* AsAu4Ga2Li8P (Pm, No. 6): DFT-PBEsol average volume per atom 14.4 Å^3/atom
* silver phosphide AgP2 (P21/c, No. 14): DFT-PBEsol average volume per atom 18.3 Å^3/atom [expt.: volume 18.76 Å³/atom (diffraction)]